Simulation summary

DD-RSH-CAM with spin-orbit coupling predicts that LuInO<sub>3</sub> [Ibca] has a theoretical band gap of 4.8 eV.
DD-r2SCANH with spin-orbit coupling gives La<sub>2</sub>ZrSe<sub>5</sub> [Pnma] a theoretical band gap of 1.5 eV.
HSE06 hybrid DFT gives AgCuGa2Te2Se2 [C2] a theoretical band gap of 1.2 eV.
r2SCAN meta-GGA gives LaGaAl<sub>3</sub> [I4mm] a theoretical band gap of 0.0 eV.
HSE06 hybrid DFT gives stannite-type Cu<sub>2</sub>CdSiTe<sub>4</sub> a theoretical band gap of 1.3 eV.
HSE06 hybrid DFT gives Mg<sub>2</sub>SCl<sub>2</sub> [P-3m1] a theoretical band gap of 5.1 eV.
HSE06 hybrid DFT gives cubic titanium disulfide [Fd-3m] a theoretical band gap of 0.2 eV. Experiment gives TiS2 (P-3m1) a band gap of 0.3 eV (give or take 0.1, an indirect gap, at an unstated temperature, by angle-resolved photoemission, on a nearly stoichiometric sample).
HSE06 hybrid DFT predicts that CsBiSiS<sub>4</sub> [P2<sub>1</sub>/c] has a theoretical band gap of 3.3 eV.
HSEsol predicts that chalcopyrite copper aluminum ditelluride has a theoretical band gap of 2.2 eV. Measurements on it find a band gap of 2.06 eV.
HSE06 hybrid DFT gives orthorhombic zirconium(IV) nitride a theoretical band gap of 2.0 eV. As measured, Zr3N4 (Pnma) has a band gap of 1.8 eV (optical absorption).
HSE06 hybrid DFT gives Pb<sub>7</sub>Ti<sub>8</sub>SiO<sub>32</sub> [Fmm2] a theoretical band gap of 2.7 eV.
HSE06 hybrid DFT predicts that Ag<sub>2</sub>HgSiS<sub>4</sub> [I-42m] has a theoretical band gap of 1.5 eV.